Simulation summary

La2Ni3Zn2 (space group C2/m) was studied in DFT-r2SCAN, where its atomic volume equals 18.2 Å^3/atom. Within DFT-r2SCAN, Mg5Au2Ga5 (space group C2/m) is found to have an atomic volume of 18.9 Å^3/atom. Measurements on C6H14O2S2 (P-1) find a volume of 9.92 Å³/atom (293 K, diffraction). Within r²SCAN+rVV10, C6H14O2S2 (space group P-1) is found to have an atomic volume of 8.9 Å^3/atom. Within DFT-r2SCAN, Sr2LaOsO6 (space group P2_1/c) is found to have an atomic volume of 14.8 Å^3/atom. Within DFT-r2SCAN, Ce2Rh6H (space group Fm-3m) is found to have an atomic volume of 14.8 Å^3/atom. Within r²SCAN+rVV10, AgPd2Te4 (space group P2/m) is found to have an atomic volume of 24.6 Å^3/atom. HfTi2InB (space group P4/mmm) was studied in DFT-r2SCAN, where its atomic volume equals 17.2 Å^3/atom. In the lab, ErFe4B (P6/mmm) shows a volume of 12.77 Å³/atom (diffraction). ErFe4B (space group P6/mmm) was studied in DFT-r2SCAN, where its atomic volume equals 12.9 Å^3/atom. LiPb2B5O10 (space group P21/m) was studied in DFT-r2SCAN, where its atomic volume equals 11.3 Å^3/atom. Within DFT-r2SCAN, Ni3Cu2Si2 (space group R-3m) is found to have an atomic volume of 11.4 Å^3/atom. C12H13NO5 (space group P-1) was studied in r²SCAN+rVV10, where its atomic volume equals 8.9 Å^3/atom. Within DFT-r2SCAN, FeNiB2 (space group Amm2) is found to have an atomic volume of 8.0 Å^3/atom. RhPdCu3 (space group Cm) was studied in DFT-r2SCAN, where its atomic volume equals 12.7 Å^3/atom. Within DFT-r2SCAN, Zr2Zn2Ga (space group P4/mbm) is found to have an atomic volume of 17.9 Å^3/atom. Within r²SCAN+U+rVV10, CsBaFe2Br8 (space group P1) is found to have an atomic volume of 36.0 Å^3/atom. Fe3Ni4Ir (space group C2/m) was studied in DFT-r2SCAN, where its atomic volume equals 11.6 Å^3/atom. Ba2SrSnSe4 (space group P2/m) was studied in r²SCAN+rVV10, where its atomic volume equals 32.4 Å^3/atom. Within DFT-r2SCAN, Ca2GaN (space group P2_1/m) is found to have an atomic volume of 22.0 Å^3/atom. Within DFT-r2SCAN, CsCe(SeO4)2 (space group P-3) is found to have an atomic volume of 20.3 Å^3/atom. elpasolite Cs2KInF6 was studied in DFT-r2SCAN, where its atomic volume equals 19.8 Å^3/atom. ScFeGe3 (space group Pbcm) was studied in DFT-r2SCAN, where its atomic volume equals 16.8 Å^3/atom. Within r²SCAN+U, Mn7V(PO4)12 (space group P1) is found to have an atomic volume of 11.4 Å^3/atom. YScC (space group C2/m) was studied in r²SCAN+rVV10, where its atomic volume equals 20.2 Å^3/atom. CoGaGe (space group Pnma) was studied in DFT-r2SCAN, where its atomic volume equals 14.4 Å^3/atom.